Simulation summary

Calculations on Sr₂NCl (space group R3̄m) (+2% biaxial strain in the (0001) plane) with PBEsol (remark: without LO-TO splitting) yield a maximum zone-center phonon frequency (no LO-TO splitting) of 368 cm^-1.

Calculations on BaCaGa4 (space group Pmmm) with PBE (remark: without LO-TO splitting) yield a maximum zone-center phonon frequency (no LO-TO splitting) of 222 cm^-1.

With r2SCAN+D3(BJ)-ATM, we obtain for sulvanite-type Cu3TaS4 (space group P-43m) (remark: without LO-TO splitting) a maximum zone-center phonon frequency (no LO-TO splitting) of 420 cm^-1. As measured, Cu3TaS4 (P-43m) has a highest zone-centre phonon of 413 cm⁻¹ (nanostructure, Raman).

Calculations on the magnesium iodide MgI₂ (space group R3̄m) with SevenNet-l3i5+D3(BJ) (machine-learned potential) (remark: without LO-TO splitting) yield a maximum zone-center phonon frequency (no LO-TO splitting) of 232 cm^-1.

With MEAM (force field), we obtain for MgAl2 (space group Fd-3m) (+1.5% biaxial strain in the (001) plane) (remark: without LO-TO splitting) a maximum zone-center phonon frequency (no LO-TO splitting) of 403 cm^-1.

Calculations on the Mo-Nb compound MoNb (space group P4/mmm) with PBE (remark: without LO-TO splitting) yield a maximum zone-center phonon frequency (no LO-TO splitting) of 247 cm^-1.

Calculations on anatase TiO2 (space group I41/amd) (+3% biaxial strain in the (001) plane, other dimensions held) with PBEsol (remark: without LO-TO splitting) yield a maximum zone-center phonon frequency (no LO-TO splitting) of 544 cm^-1. Experimentally, unstrained TiO2 (anatase, I41/amd) has a highest zone-centre phonon of 639 cm⁻¹ (powder, Raman).

Calculations on Zr₅SiN₈ (space group I4̄) with LDA (remark: without LO-TO splitting) yield a maximum zone-center phonon frequency (no LO-TO splitting) of 781 cm^-1.

With PET-OMAD-S (machine-learned potential), we obtain for an atomically thin sheet of SnSeTe (remark: without LO-TO splitting) a maximum zone-center phonon frequency (no LO-TO splitting) of 216 cm^-1.

Calculations on the gold indium selenide AuInSe₂ (space group P3m1) with PET-MAD-S 1.6 (machine-learned potential) (remark: without LO-TO splitting) yield a maximum zone-center phonon frequency (no LO-TO splitting) of 217 cm^-1.

Calculations on an atomically thin sheet of GeS with optB88-vdW (remark: doubtful: it relaxed to a cell whose proportions differ from the given one's by over 8%; without LO-TO splitting) yield a maximum zone-center phonon frequency (no LO-TO splitting) of 325 cm^-1.

Calculations on the lanthanum silver oxide LaAgO₂ (space group R3̄m) (+1% uniaxial strain along [0001]) with PET-OMAD-S (machine-learned potential) (remark: without LO-TO splitting) yield a maximum zone-center phonon frequency (no LO-TO splitting) of 551 cm^-1.

With PBEsol, we obtain for MgCd2MnS4 (space group Pm) (remark: without LO-TO splitting) a maximum zone-center phonon frequency (no LO-TO splitting) of 327 cm^-1.

With LDA, we obtain for CdZnSSe (space group P3m1) (-0.8% uniaxial strain along [0001]) (remark: without LO-TO splitting) a maximum zone-center phonon frequency (no LO-TO splitting) of 287 cm^-1.

Calculations on Ga₂TeSe (space group R3m) (at 2 GPa) with MACE-MPA-0+D3(BJ) (machine-learned potential) (remark: without LO-TO splitting) yield a maximum zone-center phonon frequency (no LO-TO splitting) of 282 cm^-1.

With PBE, we obtain for rock-salt PbS (-1% biaxial strain in the (001) plane) (remark: without LO-TO splitting) a maximum zone-center phonon frequency (no LO-TO splitting) of 72 cm^-1. In the lab, unstrained PbS (Fm-3m) shows a highest zone-centre phonon of 65 cm⁻¹ (at 300 K).

With rev-vdW-DF2, we obtain for the hafnium zirconium nitride HfZrN₂ (space group P4/mmm) (+2% uniaxial strain along [100]) (remark: without LO-TO splitting) a maximum zone-center phonon frequency (no LO-TO splitting) of 523 cm^-1.

Calculations on a sheet of InI3 with r2SCAN (remark: without LO-TO splitting) yield a maximum zone-center phonon frequency (no LO-TO splitting) of 175 cm^-1.

With PET-OMat-S (machine-learned potential), we obtain for the Ag-Y-In compound Ag₃Y₂In₃ (space group P6̄m2) (remark: without LO-TO splitting) a maximum zone-center phonon frequency (no LO-TO splitting) of 187 cm^-1.

With PBEsol, we obtain for In₅AlP₄As₂ (space group Cm) (on the lattice of Ga5AlP4As2) (remark: without LO-TO splitting) a maximum zone-center phonon frequency (no LO-TO splitting) of 522 cm^-1.

With PET-OMat-S (machine-learned potential), we obtain for Hf₂N₂S (space group P6₃/mmc) (-4.5% biaxial strain in the (0001) plane, other dimensions held) (remark: without LO-TO splitting) a maximum zone-center phonon frequency (no LO-TO splitting) of 715 cm^-1.

With CHGNet 0.3.0 (machine-learned potential), we obtain for BaFe2ZrO6 (space group R3) (remark: without LO-TO splitting) a maximum zone-center phonon frequency (no LO-TO splitting) of 637 cm^-1.

With PBEsol, we obtain for InCl (space group Cmcm) (remark: without LO-TO splitting) a maximum zone-center phonon frequency (no LO-TO splitting) of 132 cm^-1.

Calculations on TiMoRe2 (space group Fm-3m) (on the lattice of TiMoMn2) with PBE (remark: without LO-TO splitting) yield a maximum zone-center phonon frequency (no LO-TO splitting) of 342 cm^-1.

With PET-OMat-S (machine-learned potential), we obtain for the Mn-Pd-Ni compound MnPdNi₆ (space group P4/mmm) (remark: without LO-TO splitting) a maximum zone-center phonon frequency (no LO-TO splitting) of 272 cm^-1.

Calculations on LiScRu2O6 (space group I-42m) with SevenNet-l3i5 (machine-learned potential) (remark: without LO-TO splitting) yield a maximum zone-center phonon frequency (no LO-TO splitting) of 754 cm^-1.

With LDA, we obtain for Zn2PBr (space group R3m) (remark: without LO-TO splitting) a maximum zone-center phonon frequency (no LO-TO splitting) of 379 cm^-1.

With MACE-MPA-0 (machine-learned potential), we obtain for the tantalum tungsten nitride Ta₂WN₃ (space group P6̄2m) (remark: without LO-TO splitting) a maximum zone-center phonon frequency (no LO-TO splitting) of 490 cm^-1.

Calculations on Co2Cu (space group P-3m1) with PBE (remark: without LO-TO splitting) yield a maximum zone-center phonon frequency (no LO-TO splitting) of 282 cm^-1.

Calculations on GeSb₂Se₂Te₂ (space group R3m) with rVV10 (remark: without LO-TO splitting) yield a maximum zone-center phonon frequency (no LO-TO splitting) of 182 cm^-1.

Calculations on an atomically thin sheet of Hf₂SSe₃ (+6% biaxial strain in its plane) with PBE (remark: without LO-TO splitting) yield a maximum zone-center phonon frequency (no LO-TO splitting) of 268 cm^-1.

With MACE-MPA-0 (machine-learned potential), we obtain for the Pd-Au-Cu-Sn compound Pd₃Au₂CuSn₂ (space group Pmm2) (remark: without LO-TO splitting) a maximum zone-center phonon frequency (no LO-TO splitting) of 158 cm^-1.